First-principles data

[r2SCAN+rVV10] BaPb4Se5 (I4/m): E_form = -1.0 eV atom⁻¹
[a fit to the RPA's screening (on r2SCAN's bands)] monoclinic NaAsSe2 (Pm, No. 6): inverse screening length μ = 1.13 Å⁻¹
[HSE] cubic Sn6SiO8 (F-43m, No. 216): calculated bandgap = 2.1 eV
[r2SCAN+rVV10] MgIn2Se4 (Imma): electron effective mass for density of states calculations = 0.08 m_0, smallest principal value of the conduction-band effective mass tensor = 0.08 m_0, electron effective mass in the heaviest direction = 0.10 m_0, vertical energy gap from the conduction band edge to the next band up = 0.57 eV, hole density-of-states effective mass = 7.00 m_0, lowest hole effective mass in any crystal direction = 0.96 m_0
[HSE] monoclinic YCuW2O8 (P2/c, No. 13): E_form = -2.3 eV atom⁻¹
[PBEsol, quasi-harmonic to first order] hexagonal Sr3Mg3CuHg2 (P-62m, No. 189): average linear thermal expansion coefficient at 300 K (PBEsol) = 22.7 ×10⁻⁶ K⁻¹, GGA-PBEsol mean Grüneisen coefficient at 300 K = 1.54, PBEsol temperature derivative of pressure at constant volume at 300 K = 2.32 MPa/K
[r²SCAN] trigonal Rb2OTe (P321, No. 150): cell volume per atom = 32 A^3/atom
[GGA-PBEsol] orthorhombic YNiBeSi (Cmcm, No. 63): E_form = -0.6 eV atom⁻¹
[HSE] AgNO3·H2O (P1): calculated minimum direct band gap = 4.13 eV
[DFT-LDA] U2ScB6C3 (P6/mmm): TDDFT absorption depth at 30.4 nm = 13.0 nm, TDDFT absorption depth at 58.4 nm = 9.7 nm, TDDFT reflectance at 30.4 nm = 2.44 %, TDDFT reflectance at 58.4 nm = 11.5 %
[r²SCAN] tetragonal Mg2IrPt2Zn (P4/mmm, No. 123): total magnetic moment per atom = 0.0 μB/atom
[r2SCAN+rVV10] orthorhombic Zr2BeN (Cmcm, No. 63): E_form = -1.1 eV atom⁻¹
[r²SCAN] tetragonal LiLuPd2 (I4/mmm, No. 139): calculated bandgap = 0.0 eV
[r2SCAN+rVV10] tetragonal CaBeC (P4/nmm, No. 129): total magnetic moment per atom = 0.0 μB/atom
[r²SCAN] orthorhombic Li2CO3 (lithium carbonate) (Cmc21, No. 36): total magnetic moment per atom = 0.0 μB/atom
[r2SCAN+rVV10] Sr3As10P4 (P21/c): E_form = -0.5 eV atom⁻¹
[r²SCAN] CaRh4Si6 (P-6m2): calculated density = 6.32 g/cc, formation energy with respect to competing phases = 118 meV atom⁻¹, cohesive energy = 5.38 eV atom⁻¹, DOS at the Fermi level = 0.20 per eV per atom
[HSE] monoclinic HfS3 (hafnium trisulfide) (P21/m, No. 11): calculated bandgap = 2.0 eV; vs measured: band gap 1.95 eV
[r2SCAN+rVV10] trigonal Mg2CdAs2 (P3m1, No. 156): calculated density = 4.81 g/cc, formation energy with respect to competing phases = 19 meV atom⁻¹, cohesive energy = 2.77 eV atom⁻¹
[r²SCAN] monoclinic IrSb2 (P21/c, No. 14), temperature: 300: lattice contribution to the thermal conductivity at 300 K, maximized over direction (Boltzmann equation, r2SCAN functional) = 16.96 W/m·K, r2SCAN phonon thermal conductivity κph in the direction of poorest heat conduction at 300 K = 9.93 W/m·K, ratio of the largest to the smallest principal lattice thermal conductivity at 300 K calculated with r2SCAN = 1.7, average lattice thermal conductivity κL at 300 K without isotope scattering (Boltzmann transport equation, r2SCAN) = 14.24 W/m·K, mode-averaged phonon linewidth normalized by frequency at 300 K with the r2SCAN meta-GGA = 0.3 %, ratio of coherence conductivity κc to total lattice thermal conductivity κL at 300 K (BTE with the r2SCAN functional) = 1 %
[GGA-PBEsol] SrMg4Ga3 (P4/mmm): cell volume per atom = 23 A^3/atom
[r2SCAN+rVV10] orthorhombic ordered Cs2Sn0.5Si0.5P2 (I222, No. 23): calculated density = 3.87 g/cc, formation energy with respect to competing phases = 17 meV atom⁻¹, cohesive energy = 3.13 eV atom⁻¹
[r²SCAN] orthorhombic TlNbWO6 (Ima2, No. 46): total magnetic moment per atom = 0.0 μB/atom
[HSE] RbSbTe2 (R-3m): calculated minimum direct band gap = 1.63 eV
[HSE] trigonal RbAgCrO4 (P-3m1, No. 164): calculated bandgap = 3.5 eV
[r2SCAN+rVV10, from the optical spectrum] 1H-CaAlSi: Drude plasma energy ħω_p = 4.37 eV
[optB86b-vdW] monoclinic NbS2Br2 (C2/m, No. 12): total magnetic moment per atom = 0.0 μB/atom
[r²SCAN] orthorhombic FeRh3 (Cmmm, No. 65): maximum magnetic moment on an individual atom = 3.35 μ_B, magnetic polarization J = 0.00 T, Fermi-level spin polarization magnitude = 0.0 %, FM stabilisation energy against the most favourable competing order = -61 meV per magnetic atom
[GGA-PBEsol] cubic Mg2RhGa (Fm-3m, No. 225): total magnetic moment per atom = 0.0 μB/atom
[HSE] orthorhombic Ra2SrCl6 (Immm, No. 71): calculated bandgap = 6.5 eV
[r²SCAN] CrB-type HfPt: total magnetic moment per atom = 0.0 μB/atom
[r²SCAN] NaHoIn6 (Fm-3m) (remark: 4f moments left out): total magnetic moment per atom = 0.0 μB/atom